We ran PET-OMat-S+D3(BJ) (machine-learned potential) on Cu2SeSO8 (Amm2) (-1% biaxial strain in the (001) plane) and found that its strain-induced change in total energy is 1.024 meV per atom and its average in-plane stress (tensile positive) is -1.437 GPa.
When ordered Cd0.8Hg0.2Te (Imm2) (+1% uniaxial strain along [100]) is calculated with HSE06@PBE, the calculated lowest direct bandgap is 0.967 eV. Experimentally, unstrained Cd0.8Hg0.2Te (alloy, F-43m) has a band gap of 1.05 eV (300 K, optical transmission).
We ran DFT-PBE on Zr2MnSi4 (Cmcm) and found that its magnetization M is 0.28 Bohr magnetons per atom.
When NbW2MoS8 (niobium tungsten molybdenum sulfide) (Pmm2) is calculated with TPSS, the calculated band gap Eg is 0.00 eV.
When cobalt sulfate (Cmcm) (at 3 GPa) is calculated with DFT-r2SCAN (remark: without LO-TO splitting), the highest-frequency Γ mode without LO–TO splitting is 1230 cm^-1.
We ran DFT (LDA) on CdGeO2 (P4/nmm) and found that its me* is 0.52 m₀.
When AuScZn2 intermetallic (Fm-3m) is calculated with PET-MAD-S 1.6 (machine-learned potential), the formation energy per atom is -0.49 eV atom⁻¹.
When LiYPCl (R3m) (+1.5% biaxial strain in the (0001) plane) is calculated with r2SCAN+rVV10, the strain-induced change in total energy is 3.392 meV per atom and the average in-plane stress (tensile positive) is 1.665 GPa.
We ran DFT-PBEsol on NbVO5 (niobium vanadium oxide) (Pnma) (+1.2% biaxial strain in the (001) plane) and found that its atomic volume is 16.6 Å³/atom.
When AuCu3-type ScIn3 (-1.2% uniaxial strain along [111]) is calculated with DFT-PBEsol, the atomic volume is 22.0 Å³/atom. Measurements on unstrained ScIn3 (Pm-3m) find a volume of 22.18 Å³/atom (diffraction).
When AgGaSSe (P3m1) (on the lattice of InGaSSe) is calculated with PBE+D3(BJ), the average nearest-neighbor distance ⟨dNN⟩ is 2.435 Å and the mean bond length between the Ag site and its 4 nearest neighbours is 2.525 Å.
When CoCu2Pd3In6 intermetallic (P2/m) is calculated with PET-OMat-S (machine-learned potential), the atomic volume is 19.8 Å³/atom.